DFT results

Task: estimate the r²SCAN result for Ca3AsN (space group Pnma).
Answer: volume per atom 21.3 A^3/atom
In the lab, it shows a volume of 21.59 Å³/atom (diffraction).

Q: What does HSE06 give for Ca2NI (space group R-3m)?
A: The calculated E_g (direct) is 3.46 eV and the calculated E_g^SOC is 3.14 eV.

Q: What does r²SCAN give for KCu4Sb2 (space group R-3m)?
A: The volume per atom is 20.6 A^3/atom.

Task: estimate the r²SCAN result for LaPu2O6 (space group Immm).
Answer: ΔH_f -3.46 eV atom⁻¹